HSE06 hybrid DFT run on lanthanum ferrite [#74], (001) plane strained biaxially by -0.8% finished: net moment = 1.0 μB/atom; vs measured: unstrained LaFeO3 (orthorhombic perovskite, Pnma): saturation moment per atom = 0.0088 μB (single crystal, in a saturating field, weak ferromagnetic moment of canted antiferromagnet)
HSE06 hybrid DFT run on Pt₂F₅ [#15] finished: calculated band gap = 0.0 eV
r2SCAN meta-GGA run on ReSnTeS₂Se [#8], (010) plane strained biaxially by -1.5% finished: lattice constant a = 12.30 Å, lattice constant b = 7.093 Å, lattice constant c = 8.998 Å, density = 6.587 g/cm³, mean distance to the nearest neighbour = 2.474 Å, shortest distance from S to its first shell of neighbours = 2.334 Å
HSE06 hybrid DFT run on MgCd4Zn3Te8 [P3m1] finished: energy of formation = -0.6 eV/atom
HSE06+D3(BJ) run on C₂₆H₁₇F₂NO₄ [#2], under an applied pressure of 2 GPa (remark: doubtful: the cell isn't fully relaxed) finished: lowest optical phonon at the zone centre (negative if imaginary) = 36.60 cm⁻¹
SCAN+rVV10 run on ZrTaSn2S8 [P2/m], -1.2% biaxial strain in the (100) plane finished: density of states within about 0.4 eV of the Fermi level = 0.190 states/eV per atom, energy relative to the unstrained cell = 2.519 meV/atom, mean in-plane stress, positive in tension = -1.113 GPa
GW (G0W0 from PBE) run on TiGeO₄ [#119] finished: calculated band gap = 4.4 eV
r2SCAN meta-GGA run on Cu₂HgSnSSe₃ [#38] finished: volume = 24 Å³/atom
HSE06 hybrid DFT run on Ru₆Al₅P [#71] finished: calculated band gap = 0.0 eV
HSE06 hybrid DFT run on SrCuSeF [#129], using the SrCuSF cell parameters (remark: doubtful) finished: hole mass (harmonic mean over directions) = 0.631 m_e
DFT-LDA run on Cd₃Dy [#225] (remark: not the ground state) finished: largest spin moment on one atom = 4.621 μB
r2SCAN+D3(BJ) run on hexagonal Sb₂Te [#164], ε_[112̄0] = +3%, uniaxial finished: mean transverse strain = -1.129 %
HSE06 hybrid DFT run on Pb₄MnSe₂Te₃ [#107], (001) plane strained biaxially by +2.4% (remark: not the ground state) finished: strain normal to the (001) plane = -0.445 %
PET-OMat-S (machine-learned potential) run on FeRu₅Si₄ [#123] (remark: not the ground state) finished: lowest optical phonon at the zone centre (negative if imaginary) = 55.62 cm⁻¹
PET-OMat-S (machine-learned potential) run on Cr₂TiTaN₄ [#8] finished: shear modulus (Hill average) = 122.6 GPa, Young's modulus (Hill average) = 313.2 GPa, Poisson's ratio (Hill average) = 0.277, longitudinal speed of sound in a polycrystal = 6.845 km/s, transverse speed of sound in a polycrystal = 3.802 km/s, elastic Debye temperature = 595.0 K
DFT-LDA run on Co₂Pt₂NiAl [#12], 120° magnetic spiral finished: calculated band gap = 0.0 eV
r2SCAN meta-GGA run on Pb4PtS2Se3 [R3m] finished: volume = 26 Å³/atom
HSE06 hybrid DFT run on ZrSeTe [#24] finished: volume = 39 Å³/atom
SevenNet-l3i5 (machine-learned potential) run on PbMn₂F₆ [#162] (remark: without LO-TO splitting) finished: top optical phonon = 382 cm-1
HSE06 hybrid DFT run on rhombohedral chromium(III) selenide, (0001) plane strained biaxially by -3% finished: largest spin moment on one atom = 3.235 μB; vs measured: unstrained Cr2Se3 (R-3): ordered moment = 2.6 μB (for Cr, 6.5 K, quoted from the magnetic structure study of Adachi et al.)
SevenNet-l3i5 (machine-learned potential) run on perovskite-type Mn₄C [#221], ε_[001] = +1.2%, uniaxial finished: energy relative to the unstrained cell = 1.475 meV/atom, uniaxial stress, positive in tension = 3.657 GPa
HSE03 run on MnPd₄Au [#2] finished: calculated band gap = 0.0 eV
DFT-LDA run on Si₂SSe₃ [#12], C2/m atomic arrangement with 0% mixed pairs (remark: doubtful: it includes the strain energy of another functional's geometry) finished: energy relative to the Cm order = -0.435 meV/atom
DFT-LDA run on GeTi₂C₂Sn [#119] (remark: doubtful: it includes the strain energy of another functional's geometry) finished: energy of formation = 0.5 eV/atom
r2SCAN meta-GGA run on Cu₂In₃Au₂ [#12] finished: density = 11.13 g/cm³, mean distance to the nearest neighbour = 2.694 Å, lattice constant a = 12.82 Å, lattice constant b = 3.043 Å, lattice constant c = 6.616 Å, β of the conventional cell = 90.60 °
r2SCAN+rVV10 run on WPt₂Co [#63] finished: density of states within about 0.2 eV of the Fermi level = 0.824 states/eV per atom, spin polarisation near the Fermi level = -10.69 %, largest spin moment on one atom = 1.824 μB
r2SCAN meta-GGA run on K₄Cu₂AsSb [#38] finished: calculated smallest direct gap = 1.391 eV
DFT (PBEsol) run on EuPtAl2 [R-3m] finished: density of states within about 0.2 eV of the Fermi level = 1.073 states/eV per atom, mean Fermi velocity = 2.735 10⁵ m/s, spin polarisation near the Fermi level = 44.83 %, shear modulus (Hill average) = 43.47 GPa, Young's modulus (Hill average) = 108.0 GPa, largest spin moment on one atom = 6.844 μB
DFT (PBEsol) run on TiMoAuAl5 [Pmm2] finished: energy of formation = -0.4 eV/atom
r2SCAN+D3(BJ) run on SnPt₂S₄Se₂ [#156], (0001) plane strained biaxially by -0.75% finished: energy relative to the unstrained cell = 1.405 meV/atom, mean in-plane stress, positive in tension = -1.438 GPa
r2SCAN meta-GGA run on magnesium orthovanadate [#166] finished: volume = 11 Å³/atom
vdW-DF-cx run on Ca₃Ta₂O₃Se₄ [#173] (remark: doubtful: it includes the strain energy of another functional's geometry) finished: energy of formation = -2.1 eV/atom